First-principles data

With r2SCAN+rVV10, we obtain for HfTe (P4/nmm) a calculated band gap of 0.0 eV.
With DFT-HSE06, we obtain for a (010)-oriented slab of Ca1 Mg5 Sn6 (approximately 14 Å in thickness, {110}-oriented in the parent tetragonal frame, lithium in place of the outermost magnesium) a calculated band gap of 0.0 eV.
Calculations on Al1 Pd2 Sb1 Ti2 (I$\bar{4}$2d) with DFT-r2SCAN yield a calculated band gap of 0.7 eV.
With DFT-HSE06, we obtain for the (100) surface of CaRu4Ge6 (I-42m) (9.7 Å film) a calculated band gap of 0.0 eV.
Calculations on the (100) surface of CdHgS2 (Pna21) (10.8 Å film) with sX-LDA yield a calculated band gap of 1.6 eV.
Calculations on Cd1 Ge2 Hg3 Te8 (C2) with LC-ωPBE yield a calculated band gap of 5.6 eV.
Calculations on Nb5 W1 (C2/m) with HSEsol yield a calculated band gap of 0.0 eV.
Calculations on Zn2PbMnO6 (R3) with DFT-PBEsol yield a calculated band gap of 0.7 eV.
Calculations on Li3As (Immm) with mBJ yield a calculated band gap of 1.9 eV.
With r2SCAN+SOC, we obtain for the (110) surface of Ag1 Au1 Sn1 (F$\bar{4}$3m) (d$_{slab}$ = 9.0 Å) a calculated band gap of 0.0 eV.
With GW (G0W0@PBE), we obtain for the (100) surface of Hg2 Se1 Te1 (Pmn2$_1$) (d$_{slab}$ = 13.4 Å) a calculated band gap of 0.8 eV.
Calculations on Mg1 Sc2 Sn2 (P4/mbm) with DFT-r2SCAN yield a calculated band gap of 0.0 eV.
With DFT-r2SCAN, we obtain for the (100) surface of Cu8 Si1 (I4/mmm) (d$_{slab}$ = 7.5 Å) a calculated band gap of 0.0 eV.
Calculations on the (001) surface of IrIn2O6 (Pnnm) (8.7 Å film) with DFT-HSE06 yield a calculated band gap of 0.0 eV.
Calculations on Al4 Fe1 Os1 (Pmc2$_1$) with DFT-r2SCAN yield a calculated band gap of 0.0 eV.
Calculations on a 2D slab of Fe1 Nb1 S5 (P2$_1$/m) (1 monolayer) with rVV10 yield a calculated band gap of 0.0 eV.
Calculations on Al6 Au2 Pd1 (Immm) with DFT-HSE06 yield a calculated band gap of 0.0 eV.
Calculations on BaMg2S3 (Immm) with HSEsol yield a calculated band gap of 2.8 eV.
With v2-sregTM, we obtain for the (100) surface of Al5 Co2 Ni1 (I4mm) (d$_{slab}$ = 7.9 Å) a calculated band gap of 0.0 eV.
With HSE12, we obtain for the (100) surface of B2 C2 Ca1 (I4/mcm) (d$_{slab}$ = 10.7 Å) a calculated band gap of 2.1 eV.
With evGW0@r2SCAN, we obtain for BaSrIn4P4 (P2/m) a calculated band gap of 0.7 eV.
Experimentally, bulk ZrNi2Ga (Fm-3m) has a band gap of 0 eV (a metal, no gap). With BEEF-vdW, we obtain for the (110) surface of L21 ZrNi$_2$Ga (d$_{slab}$ = 6.4 Å) a calculated band gap of 0.0 eV.
With HSE06+D3(BJ), we obtain for Mo3 Re2 S10 (Cm) (remark: doubtful) a calculated band gap of 0.3 eV.
With DSH, we obtain for AgGaSTe (I212121) a calculated band gap of 1.7 eV.